Crystal  Symmetry  System  Method  Result  lab value
NbMoSi  P-62m  -  MS2  calculated band gap 0.0 eV  -
2H-SiC  P63mc  -0.75% biaxial strain in the (11-20) plane  PET-OMAD-S (machine-learned potential)  volume 10 Å³/atom  unstrained SiC (P63mc): volume 10.34 Å³/atom (diffraction)